First-principles data

compound; symmetry; case; measured; theory; remark; result
cubic BaSnO3; Pm-3m; W substituting for Ba, 1 in 7; undoped BaSnO3 (cubic perovskite, Pm-3m): band gap = 2.95 eV (single crystal, optical transmission); HSE06; doubtful: the moment doesn't fit the electron count, so bands are partly filled on this k-mesh; "calculated widest gap near the Fermi level 1.975 eV; calculated gap between filled and empty levels 0.000 eV; net spin moment of the cell 3.25 μB; largest spin moment on one atom 1.574 μB"
tetragonal Hf3Ru2Ir; P4/mmm; neutral ruthenium on the iridium site, 24-atom supercell; -; AM05; -; density of states within about 0.4 eV of the Fermi level 0.531 states/eV per atom
trigonal VTiTaC3; P3m1; neutral interstitial oxygen atom, 24-atom simulation cell, with respect to the elemental phases; -; LDA; doubtful: it includes the strain energy of another functional's geometry; formation energy 1.47 eV
ZrSeTe; -; bismuth-on-selenium substitution in a sheet, on 1 of 12 sublattice sites; -; HSE06; doubtful: it includes the strain energy of another functional's geometry; substitution energy 2.66 eV
rhombohedral TeO3; R-3c; (10-10)-oriented surface, 7.2 Å slab; -; MS0; doubtful: it includes the strain energy of another functional's geometry; surface energy 1.39 J/m²
YAl3O6; -; (100)-cut slab, thickness ≈ 10 Å, indices referred to the ordered cell; -; HSE06; -; electron affinity 1.97 eV
LaIr; P63/mmc; (10-10) surface, 11.5 Å film; -; HSE06; doubtful: it includes the strain energy of another functional's geometry; surface energy 0.99 J/m²
LiO; P42/mnm; neutral O vacancy, 32-atom cell, Li-rich; -; PET-OMat-S (machine-learned potential); -; formation energy -2.10 eV
Mg4BC; P3m1; -; -; HSE06; -; formation energy 0.09 eV per atom
monoclinic TiBr2; C2/m; free-standing 2D crystal, 4L; -; r²SCAN+D3(BJ); -; "mean distance to the nearest neighbour 2.589 Å; height between the outermost atoms 23.91 Å; mean spacing of the layers 6.709 Å"
Ta5Nb4Pt; -; (110) film, about 9 Å thick ({110} on the underlying cubic axes); -; r2SCAN; -; density of states within about 0.2 eV of the Fermi level 1.027 states/eV per atom
hexagonal CaCuSb; P63/mmc; (11-20)-oriented surface, 4.4 Å slab; -; MACE-MPA-0 (machine-learned potential); -; surface energy 0.80 J/m²